First-principles data

ordered Rb₀.₅K₀.₅Cl (P4/mmm), +0.5% uniaxial strain along [100] by hybrid DFT (HSE06) -> calculated minimum vertical band gap 6.186 eV
ZrSi₅C₅Sn (Cm) by DFT-PBEsol -> formation energy 0.10 eV per atom
HfPtS₄ (P2/m) by SevenNet-0+D3(BJ) (machine-learned potential) -> V/N 18.8 Å3/atom
YScTa₂O₈ (P2), +1% biaxial strain in the (001) plane by DFT-PBEsol -> calculated minimum vertical band gap 4.147 eV
LiH (Fm-3m), -1.2% biaxial strain in the (111) plane by GW (G0W0@PBE) -> calculated minimum vertical band gap 4.799 eV
beta-NiZn (Pm3̄m) by DFT-PBE -> V/N 12.1 Å3/atom; vs measured: volume = 12.30 Å³/atom (diffraction)
Ba₂CrReO₆ (Fm3̄m) by DFT-PBE (remark: doubtful) -> lowest optical phonon frequency at Γ (imaginary shown as negative) 127.6 cm⁻¹
PtTe (Fm3̄m) by DFT-PBEsol -> formation energy -0.19 eV per atom
InGaSc₂N₄ (P3m1) by r2SCAN+rVV10 (remark: doubtful: it includes the strain energy of another functional's geometry) -> formation energy -1.16 eV per atom
WRuN₂ (P3m1) by r2SCAN+D3(BJ)-ATM -> formation energy 0.05 eV per atom
C15 ZrMn₂ (Fd3̄m), no spin by DFT (r2SCAN) -> density of states within about 0.2 eV of the Fermi energy 1.667 states/eV per atom
Al2SeS, sheet, +1% biaxial strain in its plane by HSE06@PBE (remark: doubtful) -> EA 3.74 eV
ZrSnO₄ (Cmmm) by MACE-MPA-0 (machine-learned potential) -> G_H 84.89 GPa, E_Hill 220.6 GPa
GeSn₂N₄ (Pm) by MACE-MPA-0 (machine-learned potential) -> lowest optical phonon frequency at Γ (imaginary shown as negative) 64.29 cm⁻¹
In3BN4 (Pm) by PET-OMat-S (machine-learned potential) -> formation energy 0.06 eV per atom
RuCoNiSi₆ (P3m1) by MACE-MPA-0 (machine-learned potential) -> elastic modulus C44 41.85 GPa
MnFe₂Co (P2/m) by DFT (r2SCAN) -> density of states within about 0.2 eV of the Fermi energy 0.559 states/eV per atom, mean carrier speed at the Fermi energy 3.650 10⁵ m/s, spin polarisation near the Fermi level -38.27 %, maximum atom-resolved spin moment 3.220 Bohr magnetons
HfZrSiGe (Pm), +2% biaxial strain in the (001) plane by DFT (r2SCAN) -> density of states within about 0.2 eV of the Fermi energy 0.290 states/eV per atom, energy relative to the unstrained structure 10.60 meV/atom, ⟨σ_∥⟩ (tension positive) 4.769 GPa
Ag₅CuSn₂ (Pm) by PET-OMat-S (machine-learned potential) -> V/N 18.7 Å3/atom
MnFeCr₄S₈ (F4̄3m) by DFT-PBE (remark: not the ground state) -> maximum atom-resolved spin moment 4.187 Bohr magnetons
BaHfAl₄ (F4̄3m) by MACE-MPA-0 (machine-learned potential) -> V/N 20.7 Å3/atom
Hg2OI (C2/c) by PBE+D3(BJ) -> V/N 25.8 Å3/atom; vs measured: volume = 25.21 Å³/atom (diffraction)
SnGe3 (P-6m2), -2% biaxial strain in the (0001) plane by DFT (r2SCAN) -> cell parameter a 4.090 Å, c-axis lattice parameter 13.79 Å, ρ_calc 5.594 g/cc, mean nearest-neighbour (NN) spacing 2.486 Å, minimum first-shell coordination distance d_min of Sn 2.568 Å, longest Sn–X distance (X = first-shell neighbor) 2.827 Å
YNbO4 (P2/c), +1.5% biaxial strain in the (010) plane, other dimensions held by HSE06@PBE -> calculated band gap E_g 5.34 eV; vs measured: unstrained YNbO4 (C2/c): optical gap = 4.3 eV (luminescence excitation spectrum)
Ba₃SrSn₄O₁₂ (Pmm2) by MACE-MPA-0 (machine-learned potential) -> V/N 14.4 Å3/atom
NiAuPd₂In₂ (P3m1) by DFT-PBEsol -> V/N 16.0 Å3/atom
IrCo₃ (Cmmm) by DFT-PBEsol -> net spin moment 1.19 μ_B/atom
MgZrO₃ (R3c) by DFT-PBE -> formation energy -3.13 eV per atom
ordered Mg₀.₇₅Zn₀.₂₅O (Pm3̄m) by DFT-PBEsol -> formation energy -2.41 eV per atom
Ga3AlP4 (P3m1), +2% uniaxial strain along [0001] by DFT (LDA) -> electron effective mass m* 0.28 m_0
In2SeS (P-6m2), +0.8% biaxial strain in the (0001) plane by PBE+D3 (remark: doubtful: the gap is so narrow that the bands may be inverted) -> hole eff. mass (directional harmonic avg.) 0.102 m_0
Mn₂AuZn (P4/mmm), +2.25% shear strain between [001] and [110] by DFT-PBEsol -> mean nearest-neighbour (NN) spacing 2.624 Å, minimum first-shell coordination distance d_min of Zn 2.611 Å, longest Zn–X distance (X = first-shell neighbor) 3.188 Å